DFT results

At the r2SCAN+D3(BJ) level, rhombohedral Sc3AsSe3Te3 in R3m, No. 160 shows a m_e* of 0.74 m₀. At the PET-OMat-S (machine-learned potential) level, CaLa2PtAl3Ge2 in Amm2 shows a lowest zone-centre optic mode frequency (negative when imaginary) of 72.26 cm^-1. According to GGA-PBEsol, monoclinic Y4Te3Se2S2 in C2, No. 5 has a direction-averaged optical dielectric constant of 9.157 and a mean long-wavelength refractive index of 3.026. According to GGA-PBEsol, cubic Li3SbS4 in P-43m, No. 215 (+0.5% (001) biaxial strain) has an E(ε) − E(0) of 0.119 meV atom⁻¹ and a ⟨σ_∥⟩ (tension positive) of 0.178 GPa. According to GGA-PBEsol, tetragonal SiS2 (+0.8% (110) biaxial strain) has a volume per atom of 21.8 Å3/atom. Experiment gives unstrained SiS2 (I-42d) a volume of 21.34 Å³/atom (diffraction). At the optB88-vdW level, rhombohedral PbZrO3 in R-3, No. 148 (remark: doubtful: it relaxed to a cell whose proportions differ from the given one's by over 8%) shows a formation energy of -2.74 eV atom⁻¹. According to PET-OMat-S (machine-learned potential), tetragonal ordered YTiSn0.75Ge0.25 in I4mm, No. 107 has a formation energy of -0.58 eV atom⁻¹. According to GGA-PBEsol, cubic Cu3InC in Pm-3m, No. 221 (at the lattice parameters of Ni3InC) (remark: without LO-TO splitting) has a top zone-centre optical mode of 700 cm^-1. At the r²SCAN level, monoclinic LuScSe2O6F2 in Pm, No. 6 (remark: without LO-TO splitting) shows a top zone-centre optical mode of 878 cm^-1. According to r²SCAN, tetragonal K3Zn2F7 in I4/mmm, No. 139 has a lowest zone-centre optic mode frequency (negative when imaginary) of 64.83 cm^-1, a direction-averaged optical dielectric constant of 2.165, a mean long-wavelength refractive index of 1.471 and a birefringence Δn (n_e − n_o) of -0.007. At the GGA-PBEsol level, orthorhombic ordered Hg0.6Zn0.4Te in Imm2, No. 44 shows a K_0 of 45 GPa. At the SevenNet-0 (machine-learned potential) level, monoclinic AuBiO2 in C2/m, No. 12 shows a modulus of rigidity (Hill average) of 13.65 GPa, an E_Hill of 37.53 GPa, a ν_H of 0.374, a longitudinal sound velocity v_l (polycrystalline) of 2.641 km s⁻¹, a transverse acoustic velocity v_T in polycrystalline form of 1.184 km s⁻¹ and a Debye temperature from elastic constants of 149.9 K. At the HSE level, trigonal Li3Ag2HgAt6 in P31m, No. 157 shows a formation energy of -0.92 eV atom⁻¹. According to rVV10, LuSbI6 in C2 has a lowest zone-centre optic mode frequency (negative when imaginary) of 35.51 cm^-1. According to optPBE-vdW, orthorhombic HfSn2 in Cmcm, No. 63 (-1.5% (001) biaxial strain) has a calculated bandgap of 0.00 eV. At the AM05 level, orthorhombic BaAl2O4 in Ama2, No. 40 (-1% (001) biaxial strain) shows a calculated bandgap of 4.06 eV. Experimentally, BaAl2O4 (P63) has an optical gap of 6.5 eV (roughly, at 10 K, by ultraviolet excitation spectroscopy, on a powder). According to GGA-PBEsol, tetragonal ordered In0.5Al0.5P in P-4m2, No. 115 has a volume per atom of 22.8 Å3/atom. According to r2SCAN+SOC, hexagonal HfZr2 in P6/mmm, No. 191 (-1% (0001) biaxial strain) has a volume per atom of 22.3 Å3/atom. At the r²SCAN level, tetragonal ordered GaAs0.8Sb0.2 in I-4m2, No. 119 shows a density ρ of 5.348 g cm⁻³, an average distance from each atom to its closest neighbor of 2.483 Å, a unit-cell parameter a of 4.079 Å, a length of lattice vector c of 28.74 Å and a mean bond length between the Ga site and its 4 nearest neighbours of 2.496 Å. At the r²SCAN level, PtPdPb in C2/m shows a lowest zone-centre optic mode frequency (negative when imaginary) of 48.06 cm^-1. At the HSE level, tetragonal Ir2AgAuSn8 in I4/mmm, No. 139 (+4.5% shear deformation between [001] and [100]) shows an average DOS within approximately ±0.4 eV of the Fermi level of 0.356 states/eV per atom, an E(ε) − E(0) of 3.825 meV atom⁻¹ and a stress in shear of 1.124 GPa. At the r²SCAN level, Cd3SnS4 in I-42m (remark: without LO-TO splitting) shows a top zone-centre optical mode of 279 cm^-1. At the PBEsol+DMFT level, orthorhombic LaMn2Ge2 in Fmmm, No. 69 shows a maximum long-time d-shell magnetic moment in the paramagnetic phase of 3.450 μB and a largest instantaneous d-electron local moment of 3.623 μB. At the GGA-PBEsol level, Sc2Zn2Sn in Cmmm shows a volume per atom of 18.6 Å3/atom. According to r²SCAN, orthorhombic Y2IrSi in Amm2, No. 38 has a lowest zone-centre optic mode frequency (negative when imaginary) of 90.82 cm^-1. According to LDA, BaMgAlSn2 in I-4m2 (+1.5% shear strain between [001] and [100]) has an average DOS within approximately ±0.2 eV of the Fermi level of 0.410 states/eV per atom. At the GGA-PBEsol level, orthorhombic Pd5Ag3 in Cmmm, No. 65 (+1.6% [010] uniaxial strain) shows a volume per atom of 15.3 Å3/atom. According to GGA-PBEsol, orthorhombic Mo3Nb in Cmcm, No. 63 (at the lattice parameters of Ta3Nb) has an electron-phonon interaction constant lambda of 0.307 and a 300 K electron mean free path of 13.76 nm. According to GGA-PBEsol, CdHgS2 in R3m (remark: without LO-TO splitting) has a top zone-centre optical mode of 291 cm^-1. According to GGA-PBEsol, rhombohedral Nb2CoIr3 in R-3m, No. 166 has a transverse acoustic velocity v_T in polycrystalline form of 2.930 km s⁻¹ and a Debye temperature from elastic constants of 396.9 K. At the GGA-PBEsol level, CsZn2BO3Cl2 in R32 (-1.5% biaxial strain in the (0001) plane, other dimensions held) shows a lowest zone-centre optic mode frequency (negative when imaginary) of 31.46 cm^-1. According to HSE, tetragonal TaNb2Si2 in P4/mbm, No. 127 has an average DOS within approximately ±0.2 eV of the Fermi level of 0.460 states/eV per atom.